{"compound": "LaCuZr2N4", "space_group": "Cmcm", "method": "DFT-HSE06", "calculated lowest direct bandgap [eV]": 0.92, "bandgap calculated with spin–orbit coupling (SOC) [eV]": 0.88}
{"compound": "Pb2In2Si2O9", "space_group": "Pna21", "method": "DFT-HSE06", "calculated lowest direct bandgap [eV]": 4.54, "bandgap calculated with spin–orbit coupling (SOC) [eV]": 4.34, "calculated minimum vertical band gap in the presence of SOC [eV]": 4.34}
{"compound": "CaFrP", "space_group": "P4/nmm, No. 129", "method": "DFT-HSE06", "calculated lowest direct bandgap [eV]": 2.37, "bandgap calculated with spin–orbit coupling (SOC) [eV]": 2.06, "calculated minimum vertical band gap in the presence of SOC [eV]": 2.33}
{"compound": "C₁₄H₁₄Br₂N₄Pb", "space_group": "P2/c, No. 13", "method": "DFT-HSE06", "calculated lowest direct bandgap [eV]": 2.96, "bandgap calculated with spin–orbit coupling (SOC) [eV]": 2.88, "calculated minimum vertical band gap in the presence of SOC [eV]": 2.91}
{"compound": "HSeZn", "space_group": "C2/m, No. 12", "method": "DFT-HSE06", "calculated lowest direct bandgap [eV]": 3.03, "bandgap calculated with spin–orbit coupling (SOC) [eV]": 2.89, "calculated minimum vertical band gap in the presence of SOC [eV]": 2.89}
{"compound": "CdCs₂HfTe₄", "space_group": "Fddd, No. 70", "method": "r2SCAN+rVV10", "calculated lowest direct bandgap [eV]": 2.46, "bandgap calculated with spin–orbit coupling (SOC) [eV]": 2.35}
{"compound": "CuFeLaO₆Zn", "space_group": "Pc, No. 7", "method": "DFT-HSE06", "calculated lowest direct bandgap [eV]": 1.20}
{"compound": "Cr₉Mn₃S₁₆", "space_group": "R3m, No. 160", "method": "DFT-HSE06", "calculated lowest direct bandgap [eV]": 1.42}
{"compound": "CsNa2CuBr4", "space_group": "Cmcm", "method": "DFT-HSE06", "calculated lowest direct bandgap [eV]": 3.94, "bandgap calculated with spin–orbit coupling (SOC) [eV]": 3.92}
{"compound": "O₆V₂Zn", "space_group": "Pbcn, No. 60", "method": "DFT-HSE06", "calculated lowest direct bandgap [eV]": 3.54, "bandgap calculated with spin–orbit coupling (SOC) [eV]": 3.51, "experiment": "O6V2Zn (C2/m): smallest direct gap = 2.6 eV (powder, diffuse reflectance), band gap = 2.09 eV (powder, diffuse reflectance)"}
{"compound": "AuCl₄Li", "space_group": "C2/c, No. 15", "method": "DFT-HSE06", "calculated lowest direct bandgap [eV]": 3.15, "bandgap calculated with spin–orbit coupling (SOC) [eV]": 3.08, "calculated minimum vertical band gap in the presence of SOC [eV]": 3.15}
{"compound": "O₆SbSr₂Y", "space_group": "Fm3̄m, No. 225", "method": "DFT-HSE06", "calculated lowest direct bandgap [eV]": 5.50, "bandgap calculated with spin–orbit coupling (SOC) [eV]": 5.49, "calculated minimum vertical band gap in the presence of SOC [eV]": 5.49}
{"compound": "IrSbAs", "space_group": "P21/c", "method": "DFT-HSE06", "calculated lowest direct bandgap [eV]": 1.01, "bandgap calculated with spin–orbit coupling (SOC) [eV]": 0.57, "calculated minimum vertical band gap in the presence of SOC [eV]": 1.01, "experiment": "IrSbAs (phase not stated): band gap = 0.4 eV (ceramic, approximate thermal gap, sintered sample, data up to 800 K, resistivity versus temperature)"}
{"compound": "Li₃O₄Ru", "space_group": "P2/c, No. 13", "method": "DFT-HSE06", "calculated lowest direct bandgap [eV]": 2.84}
{"compound": "AcCuO₃Rb", "space_group": "C2/m, No. 12", "method": "DFT-HSE06", "calculated lowest direct bandgap [eV]": 3.27, "bandgap calculated with spin–orbit coupling (SOC) [eV]": 3.06}
{"compound": "HgMgO₇P₂", "space_group": "P1̄, No. 2", "method": "DFT-HSE06", "calculated lowest direct bandgap [eV]": 4.24, "bandgap calculated with spin–orbit coupling (SOC) [eV]": 3.87, "calculated minimum vertical band gap in the presence of SOC [eV]": 4.19}
{"compound": "Ag₂O₆SnTe", "space_group": "C2/m, No. 12", "method": "DFT-HSE06", "calculated lowest direct bandgap [eV]": 1.05, "bandgap calculated with spin–orbit coupling (SOC) [eV]": 0.91, "calculated minimum vertical band gap in the presence of SOC [eV]": 1.01}
{"compound": "KAlTe2", "space_group": "C2/c", "method": "DFT-HSE06", "calculated lowest direct bandgap [eV]": 2.84, "bandgap calculated with spin–orbit coupling (SOC) [eV]": 2.77, "calculated minimum vertical band gap in the presence of SOC [eV]": 2.77}
{"compound": "Ba₃BiO₆Rb", "space_group": "R3̄c, No. 167", "method": "DFT-r2SCAN", "calculated lowest direct bandgap [eV]": 2.21, "bandgap calculated with spin–orbit coupling (SOC) [eV]": 2.17}
{"compound": "CaTa2O6", "space_group": "Fm-3m", "method": "DFT-HSE06", "calculated lowest direct bandgap [eV]": 3.60, "bandgap calculated with spin–orbit coupling (SOC) [eV]": 3.48, "calculated minimum vertical band gap in the presence of SOC [eV]": 3.48, "experiment": "CaTa2O6 (phase not stated): band gap = 4.0 eV"}
{"compound": "CSi", "space_group": "P3m1, No. 156", "method": "GW (G0W0 from r2SCAN)", "calculated lowest direct bandgap [eV]": 4.22, "renormalisation factor Z at the valence-band maximum": 0.80, "quasiparticle weight at the conduction band minimum": 0.83, "experiment": "CSi (3C, F-43m): smallest direct gap = 6.0 eV (298 K)"}
{"compound": "tetragonal Ag₂CdI₄", "space_group": "I4̄2m, No. 121", "method": "DFT-HSE06", "calculated lowest direct bandgap [eV]": 2.82, "bandgap calculated with spin–orbit coupling (SOC) [eV]": 2.52, "calculated minimum vertical band gap in the presence of SOC [eV]": 2.52}
{"compound": "Al3AsTe3", "space_group": "Cm", "method": "DFT-HSE06", "calculated lowest direct bandgap [eV]": 1.31, "bandgap calculated with spin–orbit coupling (SOC) [eV]": 1.14, "calculated minimum vertical band gap in the presence of SOC [eV]": 1.26}
{"compound": "LiMnO₄P", "space_group": "Cmcm, No. 63", "method": "DFT-HSE06", "calculated lowest direct bandgap [eV]": 5.54}